DFT results

With r2SCAN+rVV10, we obtain for KTaN2 [R-3m] a density of 7.61 g/cm³, an energy above competing phases of 59 meV/atom and a cohesive energy of 5.79 eV/atom.
Calculations on TaAg2CsSe4 [No. 40] (treated as non-magnetic) with r2SCAN+rVV10 yield a formation energy of -0.80 eV per atom.
Calculations on CdLiKTe2 [No. 156] with at 0 K, r2SCAN+rVV10 yield a largest clamped Pockels coefficient r of 5.37 pm/V, a largest clamped n³r of 69.4 pm/V and a clamped n³r over the permittivity along the field in the best direction of 7.69 pm/V.
With r2SCAN+rVV10, we obtain for Y2Br3 [No. 12] a volume of 29.5 Å³ per atom.
Calculations on GaLiH4 [No. 14] with r2SCAN+rVV10 yield a volume of 8.6 Å³ per atom.
Calculations on Zn2GeS4 [No. 82] with r2SCAN with independent particles and HSE06's gap yield an electronic permittivity by independent particles of 5.63, a Abbe number of 15.7, a spread of the onset of absorption between polarisations of 0.12 eV, a limiting solar efficiency of a film 500 nm thick of 3.0 % and an absorption coefficient at 589 nm of 0.00 per μm.
Calculations on NaZrO5P [No. 15] with DFT-HSE06 yield a calculated band gap of 5.88 eV.
Calculations on NiLi2P [No. 194] (element: Ni) with DFT-r2SCAN yield a mean screening shift of Ni 2p3/2 of -0.16 eV.
When CrRb2O4 (Pnma) is measured, the volume is 18.45 Å³/atom (293 K, diffraction). With r2SCAN+rVV10, we obtain for CrRb2O4 [No. 62] a volume of 17.9 Å³ per atom.
Calculations on IrLi2As [No. 216] with DFT-r2SCAN yield a formation energy of -0.45 eV per atom.
Calculations on TlSiH2Cl [P21/m] with r2SCAN+rVV10 yield a volume of 21.5 Å³ per atom.
With DFT-r2SCAN, we obtain for ScAgAu3 [Cm] a calculated band gap of 0.00 eV.
With r2SCAN+rVV10, we obtain for Hg4SbF5 [No. 5] a volume of 18.8 Å³ per atom.
Calculations on Tl2Hg4TmNa [No. 38] with DFT-r2SCAN yield a formation energy of -0.25 eV per atom.
Calculations on AlBe2Th2Si [No. 187] with DFT-r2SCAN yield a magnetic moment of 0.00 μB per atom.
Calculations on GeSeS [Cc] with DFT-HSE06 yield a formation energy of -0.34 eV per atom.
Calculations on Al6TiZr [No. 225] with PBEsol with the coupling to phonons yield a Sommerfeld coefficient γ of 12.60 mJ/(mol K²).
With DFT-r2SCAN, we obtain for Ti2Cr2CN3 [No. 44] a calculated band gap of 0.00 eV.
With DFT-r2SCAN, we obtain for Na2OsO4 [Cmmm] a volume of 14.3 Å³ per atom.
Calculations on ZnBa [No. 221] with DFT-r2SCAN yield a least plasma energy over polarisations of 4.95 eV, a share of sunlight that a flat surface absorbs of 35 %, a plasmonic quality −ε1/ε2 at 555 nm of 0.51, a reflectance at 555 nm of 59 %, a transmittance of daylight through a film 10 nm thick of 32 % and a contrast of the reflectance between polarisations at 555 nm of 0 points.
With DFT-r2SCAN, we obtain for SrMg2Hg [Cmcm] a share of sunlight that a flat surface absorbs of 33 %, a plasmonic quality −ε1/ε2 at 300 nm of 1.15, a reflectance at 300 nm of 58 % and a transmittance of daylight through a film 10 nm thick of 22 %.
With DFT-r2SCAN, we obtain for ScFe4Si2 [Pnnm] a largest atomic moment of 2.43 μB, a magnetisation of 0.00 T, a size of the spin polarisation at Fermi level of 0.0 % and a lead of parallel spins over the best other order of -7 meV per magnetic atom.
Calculations on AuScGe [No. 186] with r2SCAN+rVV10 yield a formation energy of -0.79 eV per atom.
With r2SCAN with independent particles and HSE06's gap, at long wavelengths, we obtain for AgLuS2 [No. 62] a long-wave birefringence by independent particles of 0.082 and a long-wave refractive index by independent particles of 2.51.